When Na2SiO3 (No. 62) is calculated with HSE06, the theoretical min. direct gap is 5.94 eV.
When Na5Mg4Au5Sc2Sn4O20 (P-1) is calculated with r2SCAN, the theoretical min. direct gap is 1.35 eV.
When Ba4WO7 (No. 4) is calculated with HSE06, the theoretical min. direct gap is 4.28 eV, the mass per unit volume is 6.50 g/cm³ and the energy above the lowest-energy combination of other phases is 31 meV atom⁻¹.
When Cs3Ta2As4O12Cl (No. 147) is calculated with r2SCAN, the theoretical min. direct gap is 3.70 eV.
When NaLiMg3Zn3Be4Sc2Se14 (No. 6) is calculated with HSEsol, the theoretical min. direct gap is 2.12 eV, the mass per unit volume is 4.43 g/cm³ and the energy above the lowest-energy combination of other phases is 59 meV atom⁻¹.
When ZnAl2SnP4 (No. 82) is calculated with HSE06, the theoretical min. direct gap is 2.18 eV.
We ran HSE06 on Ag2Cu2TeO6 (No. 12) and found that its theoretical min. direct gap is 2.44 eV.
When GeO2 (No. 60) is calculated with HSE06, the theoretical min. direct gap is 4.04 eV and the theoretical E_g (with SOC) is 4.01 eV. Experimentally, GeO2 (rutile, P42/mnm) has a band gap of 4.68 eV (10 K, optical absorption).
When K4O(SO4) (No. 11) is calculated with HSE06, the theoretical min. direct gap is 3.10 eV.
We ran r2SCAN+U on InNbWO6 (No. 46) and found that its theoretical min. direct gap is 2.48 eV and its theoretical E_g (with SOC) is 2.36 eV.
When AgMg2GaSe4 (No. 31) is calculated with HSE06, the theoretical min. direct gap is 2.57 eV and the theoretical E_g (with SOC) is 2.48 eV.
We ran HSE06 on Ag2CdSiSe2S2 (C2) and found that its theoretical min. direct gap is 1.85 eV.
When EuB2O4 (No. 56) is calculated with HSE06, the theoretical min. direct gap is 3.20 eV, the theoretical E_g (with SOC) is 3.02 eV, the mass per unit volume is 4.89 g/cm³ and the energy above the lowest-energy combination of other phases is 6 meV atom⁻¹. When EuB2O4 (Pbcn) is measured, the density is 4.61 g/cm³.
When Ni6Co2O9 (No. 162) is calculated with HSE06, the theoretical min. direct gap is 3.95 eV, the mass per unit volume is 6.55 g/cm³ and the energy above the lowest-energy combination of other phases is 92 meV atom⁻¹.
When InSiO3 (No. 15) is calculated with r2SCANh, the theoretical min. direct gap is 3.71 eV, the theoretical E_g (with SOC) is 3.62 eV, the mass per unit volume is 5.01 g/cm³ and the energy above the lowest-energy combination of other phases is 138 meV atom⁻¹.
When alpha-Fe2O3 is calculated with r2SCAN+U+rVV10, the theoretical min. direct gap is 2.46 eV. Measurements on it find a smallest direct gap of 2.58 eV (corundum, photoelectrochemical spectral response).
We ran HSE06 on KCuZnTiS4 (Ama2) and found that its theoretical min. direct gap is 2.87 eV.
We ran HSE06 on GeS (No. 198) and found that its theoretical min. direct gap is 2.52 eV and its theoretical E_g (with SOC) is 2.52 eV. When GeS (Pnma) is measured, the smallest direct gap is 1.59 eV (single crystal, 295 K, photoreflectance). When GeS (phase not stated) is measured, the band gap is 1.65 eV (direct).
When In(SeH)Se (Pna21) is calculated with r2SCANh, the theoretical min. direct gap is 2.31 eV, the theoretical E_g (with SOC) is 2.27 eV, the mass per unit volume is 4.51 g/cm³ and the energy above the lowest-energy combination of other phases is 26 meV atom⁻¹.
We ran r2SCAN+U on Fe5V(PO4)6 (No. 146) and found that its theoretical min. direct gap is 0.87 eV.
We ran HSE06 on pyrochlore Gd2Hf2O7 and found that its theoretical min. direct gap is 5.04 eV.
When Cs2TiTe3 (No. 12) is calculated with HSE06, the theoretical min. direct gap is 1.44 eV.
We ran r2SCAN+rVV10 on K3Bi3HfS8 (R-3m) and found that its theoretical min. direct gap is 1.66 eV.
When Ba4Pd2HfO8 (I-4m2) is calculated with HSE06, the theoretical min. direct gap is 2.27 eV, the theoretical E_g (with SOC) is 1.78 eV, the mass per unit volume is 7.26 g/cm³ and the energy above the lowest-energy combination of other phases is 31 meV atom⁻¹.